With HSEsol, we obtain for a sheet of PtS2 [R-3m] (3 layers) a calculated band gap of 1.73 eV. Measurements on PtS2 (1T layered, P-3m1) find a band gap of 1.03 eV (few layers, film, 3.8 nm, 77 K, STS).
With PBEsol, we obtain for orthorhombic ordered ThTlAuSe2.5S0.5 [Amm2, orthorhombic] a calculated density of 8.929 g/cm3, an average nearest-neighbor distance of 2.736 Å, a lattice constant a of 10.62 Å, a lattice constant b of 4.174 Å, a unit-cell parameter c of 14.21 Å and an avg. distance from Se to its 3 NNs of 2.797 Å.
With HISS, we obtain for the (11-20) surface of Zr2S [P-3m1] (3.5 Å film) a work function φ of 3.65 eV.
With PBEsol, we obtain for the Hg_In defect (site 1 of 2) in triclinic ClCuIn2Se3 [P1, triclinic] (1 of 10 replaced) a calculated largest gap near EF of 0.496 eV and a calculated energy separation between the highest filled and lowest empty states of 0.000 eV.
Calculations on tetragonal InIrY2 [P4/mmm, tetragonal] with optB88-vdW yield a ⟨vF⟩ of 4.856 10⁵ m/s.
Calculations on the V_Pt^0 defect (12-fold site) in tetragonal AlPt5Si [P4/mmm, tetragonal] (simulation box of 28 atoms) with r2SCAN yield an avg. 1NN radial relaxation around the defect (+ outward, − inward) of -0.047 Å and a greatest distance moved by any host atom of 0.064 Å.
Calculations on the (010) surface of Ag7Zn2Ga2 [Imm2] (11.7 Å film) with BLYP yield a calculated band gap of 0.00 eV.
Calculations on orthorhombic GaMnRh6 [Pmmm, orthorhombic] with mBEEF yield a density of states N(E) averaged over approximately EF ± 0.4 eV of 0.909 states/eV per atom and a largest atomic spin magnetic moment of 3.585 μ_B.
Calculations on the (001) surface of orthorhombic Ca3N3Ta [Cmcm, orthorhombic] (12.7 Å thick layer) with N12 yield a calculated band gap of 0.31 eV.
Calculations on a 2D slab of monoclinic ordered Hf0.5Ti0.5Se1.75Te0.25 [Pm, monoclinic] (number of layers: 1) with SCAN+rVV10 yield a density of states N(E) averaged over approximately EF ± 0.2 eV of 0.204 states/eV per atom.
Calculations on ScTa8 [I4/mmm] with PET-OMAD-S (machine-learned potential) yield a V/N of 18.0 Å³ per atom.
Calculations on a 2D slab of rhombohedral PdPt3S8 [R-3m, rhombohedral] (number of layers: 1) with rev-vdW-DF2 yield an E_f of -0.35 eV per atom.
Calculations on Li3TaO4 [P2/c] with vdW-DF yield a calculated largest gap near EF of 4.656 eV and a calculated energy separation between the highest filled and lowest empty states of 4.656 eV. In experiments on Li3TaO4 (alloy, Fm-3m), the band gap is 4.65 eV.
Calculations on hexagonal FePt6V2 [P-62m, hexagonal] with PBEsol (remark: not the ground state) yield a min. optical phonon freq. at Γ (imag. as negative) of 78.58 1/cm.
With PBEsol, we obtain for the V_Zr^0 defect (site 1 of 2) in rhombohedral InTe8Zr4 [R-3m, rhombohedral] (26-atom supercell, elemental reference states) a ΔEf of 2.89 eV.
With rVV10, we obtain for monoclinic PtSe3TeTi [Cm, monoclinic] (remark: doubtful: it relaxed to a cell whose proportions differ from the given one's by over 8%) a V/N of 24.1 Å³ per atom.
Calculations on the Nb_Pt^0 defect (next to 12 Pt) in monoclinic NbPt7 [C2/m, monoclinic] (Pt-rich environment, 32 atoms per supercell) with r2SCAN yield a ΔEf of 0.83 eV.
With HISS, we obtain for CoPt3Se8 [R-3m] a density of states N(E) averaged over approximately EF ± 0.4 eV of 0.251 states/eV per atom.
With HISS, we obtain for the (10-10) surface of hexagonal Fe3SiY2 [P6_3/mmc, hexagonal] (13.2 Å thick layer) a magnetization M of 1.17 Bohr magnetons per atom.
With vdW-DF2, we obtain for the H_i^0 defect in monoclinic ordered MoVSe3.5Te0.5 [Cm, monoclinic] (simulation box of 24 atoms) a density of states N(E) averaged over approximately EF ± 0.4 eV of 0.234 states/eV per atom, a spin polarisation of the electronic states near the Fermi level of -15.25 %, a net spin magnetic moment per cell of 2.748 μ_B and a largest atomic spin magnetic moment of 0.854 μ_B.
Calculations on a neutral Al vacancy (site 2 of 3) in YGaAl6N8 [P-42m] (32-atom cell) with r2SCAN+D3(BJ) yield a net spin magnetic moment per cell of 3 μ_B and a largest atomic spin magnetic moment of 0.522 μ_B.
With PBEsol, we obtain for the (110) surface of Heusler Rh2CuSn [Fm-3m] (6.5 Å film) a density of states N(E) averaged over approximately EF ± 0.2 eV of 0.891 states/eV per atom.
With SevenNet-l3i5 (machine-learned potential), we obtain for SrLaAgIn [F-43m] a bulk modulus of 40 GPa.
With r2SCAN+SOC, we obtain for the H_i^0 defect in tetragonal C3TiZr2 [I4/mmm, tetragonal] (30-atom supercell, elemental reference states) (remark: doubtful: it includes the strain energy of another functional's geometry) a ΔEf of 0.50 eV.
Calculations on the (100) surface of CsLiCdTe2 [I-4m2] (11.5 Å film) with N12-SX yield a CBM depth below vacuum of 2.50 eV.
With N12, we obtain for a 2D slab of hexagonal AlB2N3 [P6_3/mcm, hexagonal] (5 monolayers) a CBM depth below vacuum of 1.71 eV.
Calculations on monoclinic Au3In2Ni2Pd2 [Cm, monoclinic] with SOGGA yield an E_f of -0.21 eV per atom.
With HSE06, we obtain for the Pb_Bi defect in cubic AgBiFr2I6 [Fm-3m, cubic] (1 of 4 replaced) (remark: doubtful) a substitutional energy of 0.23 eV.
Calculations on Ti substituting for Sc (4-fold site) in Sc2I3 [C2/m] (25% Ti) with r2SCAN+D3(BJ) yield a lattice constant a of 18.29 Å, a lattice constant b of 3.809 Å, a unit-cell parameter c of 10.26 Å, a ⟨d⟩ from the doped site to its 4 NNs of 2.802 Å and a lattice volume change on a per-atom basis of -3.313 %.
Calculations on the V_Fr^0 defect in cubic CdCl3Fr [Pm-3m, cubic] (simulation box of 40 atoms) with r2SCAN+D3(BJ) yield a largest atomic spin magnetic moment of 0.038 μ_B.
With r2SCAN, we obtain for monoclinic AgF4Sc [P2_1/c, monoclinic] a calculated band gap of 2.74 eV.
Calculations on the Pt_Nb defect in cubic niobium monoxide [Pm-3m, cubic] (1 of 12 replaced) with r2SCAN yield a lattice constant a of 4.252 Å, a ⟨d⟩ from the doped site to its 4 NNs of 2.453 Å and a lattice volume change on a per-atom basis of 2.457 %.